First-principles data

InAlPSb (P222₁, orthorhombic)
functional: DFT-r2SCAN
remark: without LO-TO splitting
ω_max(Γ): 369 1/cm

RuAu3 (P-6m2)
functional: DFT-PBEsol
remark: without LO-TO splitting
ω_max(Γ): 195 1/cm

SrSnF₆ (P312, trigonal)
functional: r2SCAN+D3(BJ)-ATM
remark: without LO-TO splitting
ω_max(Γ): 592 1/cm

Ni₂CuAl₃ (P3̄m1, trigonal)
functional: PET-OMat-S (machine-learned potential)
remark: without LO-TO splitting
ω_max(Γ): 330 1/cm

CO₂ (P4₂/mnm, tetragonal), at 2 GPa
functional: PET-MAD-S 1.6+D3(BJ) (machine-learned potential)
remark: without LO-TO splitting
ω_max(Γ): 2291 1/cm
lab value: CO2 (alpha-CO2 (cubic), Pa-3): highest zone-centre phonon = 2344 cm⁻¹ (film, 65 K, infrared transmission spectroscopy)

Rh₃Sn (Pm3̄m, cubic)
functional: DFT (LDA)
remark: without LO-TO splitting
ω_max(Γ): 229 1/cm

FeMn3B2 (Fmm2)
functional: PET-OMat-S (machine-learned potential)
remark: without LO-TO splitting
ω_max(Γ): 595 1/cm

CoCuAl₅ (Cm, monoclinic)
functional: EAM (force field)
remark: without LO-TO splitting
ω_max(Γ): 309 1/cm

GeSi₅ (P3m1, trigonal), at 1 GPa
functional: DFT-PBEsol
remark: without LO-TO splitting
ω_max(Γ): 503 1/cm

In₃Ga₂AsSb₄ (R3m, rhombohedral), -2.25% uniaxial strain along [0001]
functional: DFT-r2SCAN
remark: without LO-TO splitting
ω_max(Γ): 247 1/cm

MgSc₂HfO₆ (R3, rhombohedral)
functional: DFT-PBEsol
remark: without LO-TO splitting
ω_max(Γ): 663 1/cm

Au₄AgSn₃ (Pmm2, orthorhombic), +2% uniaxial strain along [001]
functional: DFT-PBEsol
remark: without LO-TO splitting
ω_max(Γ): 177 1/cm

GeSi₃ (P6̄m2, hexagonal)
functional: DFT-PBEsol
remark: without LO-TO splitting
ω_max(Γ): 492 1/cm
lab value: Si0.75Ge0.25 (diamond-type random alloy, Fd-3m): highest zone-centre phonon = 502 cm⁻¹ (film, 300 K, Raman scattering)

Nb₄SiC₂Sb (P6̄m2, hexagonal)
functional: SevenNet-l3i5 (machine-learned potential)
remark: without LO-TO splitting
ω_max(Γ): 540 1/cm

Nb₃W (Pm3̄n, cubic)
functional: DFT-PBEsol
remark: without LO-TO splitting
ω_max(Γ): 257 1/cm

CsK2Cu3As2 (R-3m), at 4 GPa
functional: DFT-r2SCAN
remark: without LO-TO splitting
ω_max(Γ): 313 1/cm